Computed values

DFT-LDA predicts that Au₂GaHf (Fm3̄m, cubic) has a softest optical mode frequency at q = 0 (negative if unstable) of 89.84 1/cm.

r2SCAN meta-GGA gives rhombohedral BaO₃Ti ((0001) plane strained biaxially by +1%) a strain-induced change in total energy of 2.238 meV atom⁻¹ and a mean in-plane stress σ∥ (positive = tensile) of 3.116 GPa.

DFT (PBE) gives B1 CZr (under an applied pressure of 8 GPa) (remark: without LO-TO splitting) a highest-frequency Γ mode without LO–TO splitting of 448 1/cm. When CZr (Fm-3m) at ambient pressure is measured, the zone-centre TO phonon is 13 THz (zone-centre optical mode, TO and LO not distinguished).

PET-OMAD-S (machine-learned potential) gives half-Heusler HfNiSn (under an applied pressure of 12 GPa) a mean atomic volume of 17.0 Å³ per atom. Measurements on HfNiSn (F-43m) at ambient pressure find a volume of 18.76 Å³/atom (diffraction).